compound, symmetry, case, functional, remark, result, experiment
RbPrSe2, "R-3m, #166", -, mBEEF, -, average v_F 0.466 10⁵ m/s; spin polarization near the Fermi level 100 %; maximum spin magnetic moment on a single atom 1.954 μ_B, -
HfCrNi6, "Pmm2, #25", -, r²SCAN, -, DOS near E_F (about ±0.4 eV) 1.012 states/eV per atom; maximum spin magnetic moment on a single atom 2.693 μ_B, -
VPd3, "P63/mmc, #194", -, LDA, doubtful, mean atomic volume 13.7 Å³ per atom, VPd3 (I4/mmm): volume 14.34 Å³/atom (diffraction)
Ba2IrAu, R3m, -1.2% biaxial strain in the (0001) plane, PBEsol, -, mean atomic volume 36.5 Å³ per atom, -
In3Al2PSb4, C2, +1.5% biaxial strain in the (001) plane, GW (G0W0@r²SCAN), -, calculated band-gap energy 1.05 eV, -
Ca4Sb2S, "I-42d, #122", biaxially strained by +0.5% in the (001) plane, PBEsol, -, calculated direct band gap 1.057 eV, -
MgPt4PdSb, P4/mmm, +0.75% biaxial strain in the (001) plane, r²SCAN, -, mean atomic volume 17.0 Å³ per atom, -
rock-salt tantalum carbide, -, -, HSE06, -, DOS near E_F (about ±0.2 eV) 0.251 states/eV per atom; average v_F 11.98 10⁵ m/s, -
Cr2Te3, R-3, on the lattice of Ti2Te3, PBEsol, -, avg. NN distance r_NN 2.682 Å; average distance from the Cr site to its first coordination shell 2.772 Å, -
CaCuTe2, "P4/mmm, #123", -, r²SCAN, -, formation energy -0.69 eV atom⁻¹, -
Al3BAs4, "Cm, #8", -, r²SCANh, -, calculated band-gap energy 1.58 eV, -
Ca2Ti2SnO8, "C2/m, #12", "ε_[001] = +3%, uniaxial", PBEsol, -, mean atomic volume 12.9 Å³ per atom, -
GeSiC, "I41md, #109", -, PBEsol, -, DOS near E_F (about ±0.2 eV) 0.239 states/eV per atom, -
BaNiPb2, "Cmcm, #63", -, r²SCAN, -, K_0 50 GPa, -
C2MgN2Se2, "P21/c, #14", at 1.5 gigapascals, HSE06+BSE, -, E_b (lowest direct exciton) 0.726 eV; refractive index at 589 nm including excitonic effects 2.234, -
WSi3C4, "R3m, #160", -, r²SCAN, -, calculated band-gap energy 0.00 eV, -
ZrRhGa, "P-62m, #189", -, SevenNet-l3i5 (machine-learned potential), -, K_0 144 GPa, -
Gd3Se2F4, "I4/mmm, #139", same cell size and shape as Gd3S2F4, PBEsol, -, magnetization M 2.25 Bohr magnetons per atom, -
Mn8Te3Se5, "Cm, #8", same cell size and shape as Zn8Te3Se5, rVV10, -, DOS near E_F (about ±0.4 eV) 0.901 states/eV per atom; spin polarization near the Fermi level -5.70 %; maximum spin magnetic moment on a single atom 4.098 μ_B, -
C7H7BrN2S, "P-1, #2", at 3 gigapascals, HSE06+D3, -, mean atomic volume 10.2 Å³ per atom, "C7H7BrN2S (P-1) at ambient pressure: volume 11.90 Å³/atom (100 K, diffraction)"
RuRh4Ni, "Amm2, #38", -, SevenNet-l3i5 (machine-learned potential), -, min. optical phonon freq. at Γ (imag. as negative) 81.29 cm⁻¹, -
C18H12N2Se2, P-1, -, rVV10, -, mean atomic volume 10.6 Å³ per atom, -
MoNbV2C3, R3m, -, r²SCAN, -, DOS near E_F (about ±0.2 eV) 0.558 states/eV per atom, -
Pd7PbP2, "I4/mmm, #139", biaxially strained by +2.4% in the (001) plane, r²SCAN, -, calculated band-gap energy 0.00 eV, -